How well do first-principles methods describe TbPS4 (I41/acd)?

Volume
- calculated, r²SCAN: 23.01 Å³/atom
- calculated, HSE06: 23.11 Å³/atom
- lab: 22.71 Å³/atom (diffraction)